SnCl2 (tin chloride) (space group C2/m), two-dimensional (2D) nanosheet, 2 layers; TASK; computed min. direct gap: 3.866 eV; vs experiment: bulk SnCl2 (Pnma): band gap 3.9 eV
Hf3 Se4 Te2 (space group C2/m), two-dimensional (2D) nanosheet, 1 layer; rVV10 (remark: doubtful: the gap is so narrow that the bands may be crossed or inverted); computed min. direct gap: 0.279 eV
Pb2CdSnSe4 (lead cadmium tin selenide) (space group R3m), (11-20) face, 8.4 Å film; LDA; computed min. direct gap: 1.000 eV
SrHfP2 (strontium hafnium phosphide) (space group R3m), (11-20) face, 11.5 Å film; HISS; computed min. direct gap: 0.827 eV
PbSnO3 (lead tin oxide) (space group R-3); HSE06 (remark: doubtful: it relaxed to a cell whose proportions differ from the given one's by over 8%); computed min. direct gap: 4.419 eV; vs experiment: PbSnO3 (Fd-3m): band gap 2.8 eV (powder, UV-vis diffuse reflectance)
cubic CaZrF6, (0 0 1) face, 8.5 Å film; HSE06; computed min. direct gap: 9.102 eV
trigonal Na3InCl6, (0001) face, 12.4 Å film; HSE12s; computed min. direct gap: 5.551 eV
C1 Cl1 O2 Pb1 (space group C2/m); BLYP; computed min. direct gap: 3.248 eV
Pb1 S1 Se1 Sn1 (space group R3m), (11-20) face, 6.3 Å film; r2SCAN (remark: doubtful: the cells may differ in a second way, such as a distortion that only some of them made, so their differences needn't come from the stated change); computed min. direct gap: 0.776 eV
ordered Mg0.4Cd0.6S0.6Se0.4 (space group Imm2), (1 0 0) face, 6.2 Å film; HSE06; computed min. direct gap: 2.645 eV
ordered Cd0.5Zn0.5S (space group Pmc21), (0 1 0) face, 6.9 Å film; GW (G0W0 from PBEsol); computed min. direct gap: 3.620 eV
K2TiBr4I2 (space group C2/m), (001) surface, 6.2 Å film; HSE12; computed min. direct gap: 2.755 eV
SrCaSi (strontium calcium silicide) (space group F-43m); PBEsol; computed min. direct gap: 0.352 eV
As1 Fr1 Na2 S4 (space group I-42m), (1 0 0) face, 3.6 Å film; r2SCAN; computed min. direct gap: 2.534 eV
Na2PdH6 (sodium palladium hydride) (space group Fm-3m), (1 1 1) face, 4.2 Å film; HSE12s; computed min. direct gap: 4.942 eV
In3NP2 (space group Imm2), (010) surface, 11.9 Å film; PBEsol (remark: doubtful: the gap is so narrow that the bands may be crossed or inverted); computed min. direct gap: 0.061 eV